When AlB2-type B2U is calculated with rVV10, the energy of formation is -0.6 eV/atom. As measured, it has a formation enthalpy of -39.3 kcal/mol, or -0.568 eV/atom (298 K).
When thenardite-type Cd2O4Si is calculated with hybrid DFT (HSE06), the energy of formation is -1.9 eV/atom.
When B6Y (space group Pm-3m) is calculated with DFT (r2SCAN), the elastic constant C33 is 482 GPa, the elastic constant C44 is 39.1 GPa and the elastic constant C66 is 39.1 GPa.
When alpha-FeP4 (space group P21/c) is calculated with DFT-PBEsol, the theoretical least direct gap is 0.93 eV. As measured, it has a band gap of 0.32 eV (monoclinic, 300 K, thermal gap, twice the resistivity activation energy, resistivity vs temperature).
We ran hybrid DFT (HSE06) on M-type hexaferrite Fe12O19Sr and found that its theoretical band gap is 2.7 eV. Experimentally, Fe12O19Sr (P63/mmc) has a smallest direct gap of 1.7 eV.
When wurtzite-stannite Cu2MgS4Si (on the r2SCAN structure) is calculated with CAM-B3LYP, the theoretical least direct gap is 5.97 eV. In the lab, it shows a band gap of 3.2 eV (powder, UV/Vis/NIR diffuse reflectance).
When BiO4Ta (space group Pnna) is calculated with PBE0, the theoretical least direct gap is 5.30 eV. When BiO4Ta (P-1) is measured, the band gap is 3.06 eV (powder, UV-vis diffuse reflectance).
We ran DFT-PBEsol on 312 MAX phase C2GeTi3 and found that its energy of formation is -0.9 eV/atom.
When CaCuO7P2 (space group P2_1/c) (on the r2SCAN+U structure) is calculated with hybrid DFT (HSE06) (remark: on the structure from r²SCAN+U), the electronic permittivity is 2.83.
When chalcopyrite ZnSnP2 (space group I-42d) is calculated with AM05, the isotropic shear modulus is 41.4 GPa, the isotropic Young's modulus is 104 GPa, the isotropic Poisson's ratio is 0.256, the elastic constant C11 is 107 GPa, the elastic constant C12 is 52.6 GPa and the elastic constant C13 is 52.4 GPa.
We ran B3LYP on C15 ZrFe2 (space group Fd-3m) and found that its net moment is 1.3 μB/atom. Experiment gives it a saturation moment per atom of 1.03 μB (MgCu2 type).
When CGeV2 (space group P6_3/mmc) is calculated with DFT (LDA), the net moment is 0.0 μB/atom.
We ran AM05 on beta-brass (CuZn) (space group Pm-3m) and found that its volume is 12 Å³/atom. In the lab, it shows a volume of 12.77 Å³/atom (diffraction).
We ran revPBE+D3 on half-Heusler ErPdSb (remark: 4f levels left out) and found that its theoretical least direct gap is 1.03 eV.
We ran optB86b-vdW on body-centered orthorhombic BeH2 and found that its bulk modulus is 27 GPa.
We ran HSEsol on Cs2Hg3I8 (space group Cm) and found that its lattice constant a is 7.379 Å, its lattice constant b is 21.954 Å, its lattice constant c is 7.795 Å and its cell angle β is 109.42 degrees.
We ran MS2 on MgCu2-type Al2Sc and found that its lattice constant a is 7.552 Å. Experiment gives it a = 7.58 Å (Cu2Mg type).
We ran revPBE on BCo2 (space group I4/mcm) and found that its energy of formation is -0.2 eV/atom.
We ran MS2 on orthorhombic Br3CsPb and found that its elastic constant C33 is 21.3 GPa, its elastic constant C44 is 5.7 GPa and its elastic constant C66 is 6.6 GPa.
When Heusler HfInPd2 is calculated with DFT (r2SCAN), the cohesive energy is 4.99 eV per atom.
We ran PET-OMat, harmonic, on a structure that the potential relaxed and DFT didn't on zinc-blende InAs (space group F-43m) (remark: without LO-TO splitting) and found that its top optical phonon is 199 cm-1. Experimentally, it has a highest zone-centre phonon of 215 cm⁻¹ (polycrystal, far-infrared reflectivity).
When stannite Cu2GeSe4Zn (space group I-42m) is calculated with DFT (r2SCAN), the lattice constant a is 5.579 Å and the lattice constant c is 11.186 Å. When Cu2GeSe4Zn (I-42m) is measured, a = 5.62, c = 11.06 Å (stannite).
We ran HSEsol on K2Cd(CN)4 (space group Fd-3m) and found that its lattice constant a is 12.812 Å. When K2Cd(CN)4 (Fd-3m) is measured, a = 12.87 Å (H1_1 (spinel type), diffraction).
When 2H-S2Sn (space group P-3m1) is calculated with RPBE (remark: it relaxed far from the starting structure), the volume is 32 Å³/atom.